Calculated properties

According to r²SCAN+rVV10, aluminum (Al) [#191] has an average DOS within approximately ±0.2 eV of the Fermi level of 0.384 states/eV per atom and an average Fermi velocity of 15.00 10⁵ m/s.
According to DFT-PBEsol, AuSiP2 [#115] has an average DOS within approximately ±0.2 eV of the Fermi level of 0.385 states/eV per atom, an average Fermi velocity of 4.416 10⁵ m/s, a G_Hill of 35.78 GPa, a Young's modulus (Voigt–Reuss–Hill average) of 96.22 GPa, a C11 of 139.1 GPa and a C12 of 66.97 GPa.
According to OFR2, the calcium zirconium phosphide CaZrP [#129] has an average DOS within approximately ±0.2 eV of the Fermi level of 0.295 states/eV per atom.
At the DFT-r2SCAN level, PdCoO2 delafossite (strained +2.4% in shear between [11-20] and [1-100]) shows an average DOS within approximately ±0.2 eV of the Fermi level of 0.127 states/eV per atom, a ħω_p (directional average) of 3.768 eV, an orientationally averaged ρλ figure of merit of 23.25 10⁻¹⁶ Ω m², a strain-induced change in total energy of 1.736 meV atom⁻¹ and a shear stress of 2.391 GPa. As measured, unstrained PdCoO2 (R-3m) has a plasma energy of 0.285 eV (single crystal, along c, 295 K, polarized reflectance).
According to DFT-PBEsol, Au5SiSb [#123] has an average DOS within approximately ±0.2 eV of the Fermi level of 0.252 states/eV per atom, a G_Hill of 28.46 GPa, a Young's modulus (Voigt–Reuss–Hill average) of 79.78 GPa, a C11 of 169.2 GPa, a C12 of 111.0 GPa and a C13 of 120.0 GPa.
At the DFT-HSE06 level, the niobium aluminum carbide Nb3AlC [#221] shows an average DOS within approximately ±0.2 eV of the Fermi level of 1.011 states/eV per atom.
According to MGGAC, the Zr-Co-Ni-Ir compound Zr2Co2NiIr [#12] has an average DOS within approximately ±0.2 eV of the Fermi level of 1.156 states/eV per atom.
According to DFT-r2SCAN, ordered Ca0.5Sr1.5Zn [#99] (in the BaSr3Zn2 lattice) has an average DOS within approximately ±0.2 eV of the Fermi level of 0.874 states/eV per atom, a ħω_p (directional average) of 3.579 eV, an in-plane Drude plasma frequency of 3.669 eV, a Drude plasma frequency for light polarized along c of 3.391 eV, an orientationally averaged ρλ figure of merit of 20.67 10⁻¹⁶ Ω m² and a basal-plane ρλ of 19.64 10⁻¹⁶ Ω m².
At the TM level, the Ti-Pt compound Ti3Pt [#223] (strained +3% in shear between [001] and [110]) shows an average DOS within approximately ±0.2 eV of the Fermi level of 1.214 states/eV per atom, a strain-induced change in total energy of 2.236 meV atom⁻¹ and a shear stress of 1.648 GPa.
At the DFT-r2SCAN level, ordered AlAs0.4Sb0.6 [#166] shows an average DOS within approximately ±0.2 eV of the Fermi level of 0.376 states/eV per atom.
According to r²SCAN+rVV10, the Sc-Ru-Au compound Sc3Ru2Au [#65] has an average DOS within approximately ±0.2 eV of the Fermi level of 0.271 states/eV per atom.
According to mBEEF, the V-Ru compound VRu3 [#194] has an average DOS within approximately ±0.2 eV of the Fermi level of 1.344 states/eV per atom.
At the rVV10 level, the Cd-Y-Al compound CdYAl4 [#71] shows an average DOS within approximately ±0.2 eV of the Fermi level of 0.328 states/eV per atom.
According to PBEsol+SOC, Sr2Ag2CoO2S2 [#139] has an average DOS within approximately ±0.2 eV of the Fermi level of 0.445 states/eV per atom, a highest spin magnetic moment among all atomic sites of 1.942 μB and a largest orbital moment magnitude on any atom of 0.103 μB.
At the rSCAN level, the Sr-Zn-In-Ga compound SrZnInGa2 [#44] shows an average DOS within approximately ±0.2 eV of the Fermi level of 0.259 states/eV per atom.
At the DFT-r2SCAN level, the Sc-Pd-Zn compound ScPd2Zn2 [#164] shows an average DOS within approximately ±0.2 eV of the Fermi level of 0.489 states/eV per atom, a ħω_p (directional average) of 5.389 eV, an in-plane Drude plasma frequency of 5.292 eV, a Drude plasma frequency for light polarized along c of 5.579 eV, an orientationally averaged ρλ figure of merit of 11.12 10⁻¹⁶ Ω m² and a basal-plane ρλ of 11.66 10⁻¹⁶ Ω m².
At the DFT-HSE06 level, the tantalum titanium silicide TaTiSi2 [#31] shows an average DOS within approximately ±0.2 eV of the Fermi level of 0.377 states/eV per atom.
At the DFT-HSE06 level, InGa2AlP4 [C2/m] shows an average DOS within approximately ±0.2 eV of the Fermi level of 0.232 states/eV per atom.
At the DFT-HSE06 level, the Nb-Mo-Co compound Nb2MoCo [#123] (under uniaxial strain of +3.6% in the [001] direction) shows an average DOS within approximately ±0.2 eV of the Fermi level of 0.547 states/eV per atom, a degree of spin polarisation around E_F of 49.24 %, a highest spin magnetic moment among all atomic sites of 1.910 μB, a strain-induced change in total energy of 17.25 meV atom⁻¹ and a uniaxial stress σ (positive in tension) of 8.881 GPa.
At the DFT-HSE06 level, L21 TiCu2Al (under uniaxial strain of -3% in the [110] direction) shows an average DOS within approximately ±0.2 eV of the Fermi level of 0.331 states/eV per atom, an average Fermi velocity of 6.294 10⁵ m/s, a strain-induced change in total energy of 5.830 meV atom⁻¹ and a uniaxial stress σ (positive in tension) of -4.662 GPa.
At the TM level, A15 V3Pt [#223] (under uniaxial strain of +1.5% in the [110] direction) shows an average DOS within approximately ±0.2 eV of the Fermi level of 1.430 states/eV per atom.
According to DFT-r2SCAN, zirconium carbosulfide MAX phase (biaxial ε_∥ = -3%, (10-10) plane) has an average DOS within approximately ±0.2 eV of the Fermi level of 0.177 states/eV per atom, a strain-induced change in total energy of 32.79 meV atom⁻¹ and an average in-plane stress (tensile positive) of -11.62 GPa.
At the LDA (VWN) level, Ti3Mn2Fe [P4/mmm] shows an average DOS within approximately ±0.2 eV of the Fermi level of 0.897 states/eV per atom and a highest spin magnetic moment among all atomic sites of 0.000 μB.
According to optPBE-vdW, the Ta-Mo compound Ta7Mo [#65] (biaxial ε_∥ = -1.6%, (010) plane) has an average DOS within approximately ±0.2 eV of the Fermi level of 1.220 states/eV per atom, a strain-induced change in total energy of 7.636 meV atom⁻¹ and an average in-plane stress (tensile positive) of -4.380 GPa.